Simulation summary

Crystal  Symmetry  System  experimental value  Theory  Remark  Result
Ba₂GaVO₆  Fm-3m, No. 225  -  -  PBE+U  -  formation energy -2.73 eV/atom
ScAlN₂  P-6m2, No. 187  -  -  B3LYP  -  calculated smallest direct gap 3.661 eV
Zr₂NbCN₂  Pm, No. 6  -  -  LDA  -  density of states within about 0.4 eV of the Fermi level 0.510 states/eV per atom
CuCd  Pm-3m, No. 221  +1.5% biaxial strain in the (001) plane  -  r²SCAN  -  density of states within about 0.2 eV of the Fermi level 0.249 states/eV per atom; mean Fermi velocity 14.57 10⁵ m/s; mean in-plane stress, positive in tension 0.518 GPa
rutile GeO2  P42/mnm  -1% biaxial strain in the (001) plane  unstrained GeO2 (P42/mnm): volume = 9.26 Å³/atom (diffraction)  GGA-PBEsol  -  volume 9.4 Å³/atom
GdAuGe3  Cmmm  -  -  PBE+U  -  largest spin moment on one atom 6.920 μB
Y₆AuCd  Pm-3, No. 200  at 6 GPa  -  GGA-PBE  -  lattice constant a 5.868 Å; density 6.927 g/cm³; mean distance to the nearest neighbour 3.000 Å; mean distance from the Y site to its 14 nearest neighbours 3.410 Å
ZnAl₂P₂I₂  C2, No. 5  +2% biaxial strain in the (001) plane  -  GGA-PBE  -  mean electron effective mass 0.45 m_e
MgZn₂O₃  P3m1, No. 156  -2% biaxial strain in the (0001) plane  MgZn2O3 (alloy, P63mc): band gap = 3.99 eV (film, optical transmission)  HSE06@PBE  -  calculated smallest direct gap 3.096 eV
GeHfN₂  R-3m, No. 166  -  -  r2SCAN+rVV10  -  shear modulus (Hill average) 107.3 GPa; Young's modulus (Hill average) 268.1 GPa; elastic constant C11 348.9 GPa; elastic constant C12 87.27 GPa; elastic constant C13 90.69 GPa
GaS  P6₃mc, No. 186  -  GaS (P63/mmc): smallest direct gap = 2.83 eV (single crystal, 298 K, E0 reflection peak at zone centre, possibly excitonic, same for both polarizations)  PBE0@PBE  -  calculated smallest direct gap 3.098 eV
ZrCo₃B₂  P6/mmm, No. 191  +1% uniaxial strain along [11-20]  -  PET-OMAD-S (machine-learned potential)  without LO-TO splitting  highest zone-center phonon frequency 656 cm-1